Calculated properties

SrTe$_{2}$ (I4/mcm, #140) | r²SCAN | crystal density: 5.379 g/cc | average nearest-neighbor distance: 3.017 Å | a-axis lattice constant: 7.068 Å | unit cell dimension c: 8.475 Å | mean bond length between the Sr site and its 8 nearest neighbours: 3.456 Å
CdNbAu$_{2}$ (P4/mmm, #123) | HSE06 | lowest ω$_{opt}$(Γ) (< 0 if imaginary): 72.90 1/cm
OsIr7 (Fm-3m) | r²SCAN | cell volume per atom: 14.2 Å3/atom
MgCdO2 (R-3m), +1.6% biaxial strain in the (0001) plane | PBEsol | strain energy per atom: 4.438 meV per atom | mean in-plane stress σ$_{∥}$ (positive = tensile): 4.070 GPa
CsLiSnCl$_{6}$ (P312, #149) | PBEsol+D3(BJ) | cell volume per atom: 29.7 Å3/atom
AgZn$_{2}$InSe$_{4}$ (I$\bar{4}$2m, #121) | r²SCAN+rVV10 | formation energy from the elements: -0.65 eV/atom
TaNb4Mo (Cmmm), +2% uniaxial strain along [100] | PBEsol | lowest ω$_{opt}$(Γ) (< 0 if imaginary): 112.5 1/cm
Zr$_{6}$PtSb$_{2}$ (P$\bar{6}$2m, #189), (11$\bar{2}$0) biaxial strain, ε = +3.6% | r²SCAN | lowest ω$_{opt}$(Γ) (< 0 if imaginary): 86.97 1/cm
In5As2P3 (R3m) | PET-MAD-S 1.6 (machine-learned potential) | bulk modulus: 61 GPa
NiAu2Sn2 (P-6m2) | PET-OMat-S (machine-learned potential) | formation energy from the elements: -0.14 eV/atom
SnCl3 (C2/m) | LDA | cell volume per atom: 30.3 Å3/atom
chalcopyrite lithium aluminum telluride | r²SCAN | computed lowest direct bandgap: 2.783 eV
Ga3AlAs3Sb (Amm2) | r²SCAN | computed lowest direct bandgap: 0.696 eV
Ga4AlP4As (Imm2), -0.8% biaxial strain in the (010) plane | DD-r²SCANH | computed lowest direct bandgap: 2.206 eV
Li4OBrI (I4mm) | DD-r²SCANH | computed E$_{g}$: 6.69 eV
Ru$_{2}$CuPtO$_{8}$ (Immm, #71), (100) biaxial strain, ε = -1.5% | r²SCAN | cell volume per atom: 10.2 Å3/atom
LaMn$_{2}$Ga$_{2}$ (I4/mmm, #139) | r²SCAN (remark: not the ground state; without LO-TO splitting) | highest Γ-point phonon frequency: 208 1/cm
Hg$_{2}$SeTe (R3m, #160), (11$\bar{2}$0) biaxial strain, ε = +4.5% | Stillinger-Weber (force field) | cell volume per atom: 31.9 Å3/atom
TaV$_{2}$ (I4/mmm, #139) | r²SCAN | crystal density: 10.51 g/cc | average nearest-neighbor distance: 2.624 Å | a-axis lattice constant: 3.076 Å | unit cell dimension c: 9.444 Å | mean bond length between the Ta site and its 14 nearest neighbours: 2.886 Å
RhAsSe (P2$_{1}$3, #198) | r²SCAN (remark: without LO-TO splitting) | highest Γ-point phonon frequency: 274 1/cm
CeSnO$_{4}$ (P4/mmm, #123) | SevenNet-l3i5 (machine-learned potential) | lowest ω$_{opt}$(Γ) (< 0 if imaginary): -165.8 1/cm
Ga5In3As8 (P3m1) | HSE06 | computed E$_{g}$: 0.62 eV
L12 TiPd$_{3}$ (Pm$\bar{3}$m, #221) | EAM (force field) | cell volume per atom: 15.7 Å3/atom [observed: volume = 13.94 Å³/atom (diffraction)]
Al$_{2}$PSb (P3m1, #156), (0001) biaxial strain, ε = +1% | r²SCAN | a-axis lattice constant: 4.142 Å | unit cell dimension c: 6.761 Å | crystal density: 3.416 g/cc | average nearest-neighbor distance: 2.464 Å | shortest Sb nearest-neighbour distance: 2.606 Å | maximum first-shell Sb–neighbour separation r$_{max}$: 2.672 Å
gallium niobate (GaNbO$_{4}$) (C2/m, #12), +4.5% (010) biaxial strain, out-of-plane dimension fixed | HSE06 | average nearest-neighbor distance: 1.902 Å | shortest Ga nearest-neighbour distance: 1.971 Å | maximum first-shell Ga–neighbour separation r$_{max}$: 2.284 Å
HgCd$_{4}$S$_{2}$Se$_{3}$ (R3m, #160) | HSE06 | computed E$_{g}$: 1.16 eV
Ga3AlN2As2 (Cmm2) | r²SCAN | cell volume per atom: 16.2 Å3/atom
SnSi$_{5}$C$_{6}$ (P3m1, #156), (0001) biaxial strain, ε = -0.8% | r²SCAN (remark: without LO-TO splitting) | highest Γ-point phonon frequency: 952 1/cm
InAl$_{4}$BSb$_{6}$ (P3m1, #156) | HSEsol+SOC (remark: doubtful: the k-points may have missed a band edge, or a crossing of bands) | computed lowest direct bandgap: 0.490 eV
PdPtZn10 (C2/m) | r²SCAN (remark: without LO-TO splitting) | highest Γ-point phonon frequency: 213 1/cm
aluminum orthovanadate (AlVO$_{4}$) (C2/m, #12) | HSE06 | lowest ω$_{opt}$(Γ) (< 0 if imaginary): 104.9 1/cm
HfCoGe$_{2}$ (P4/nmm, #129), (110) biaxial strain, ε = +3% | HSE06 | cell volume per atom: 16.3 Å3/atom